Computed values

With PBEsol, we obtain for UOSe in P4/nmm a lattice constant a of 3.812 Å and a lattice constant c of 6.955 Å. In experiments on it, a = 3.885, c = 6.947 Å (113 K, diffraction).

With r2SCAN, we obtain for V substituting for Sn in Al2SnO5 in Cmcm (1 in 6) a lattice constant a of 3.618 Å, a lattice constant b of 9.537 Å, a lattice constant c of 10.02 Å, a mean distance from the doped site to its 6 nearest neighbours of 1.977 Å and a change in volume per atom of -1.255 %.

With r2SCAN, we obtain for Pt12PdIn3 in P4/mmm, #123 a lattice constant a of 4.005 Å and a lattice constant c of 15.89 Å.

With HSE06, we obtain for SrScCuTe3 in P21/m a lattice constant a of 8.807 Å, a lattice constant b of 4.257 Å, a lattice constant c of 9.600 Å, a density of 5.527 g/cm³, a mean distance to the nearest neighbour of 2.870 Å and a β of the conventional cell of 104.8 °.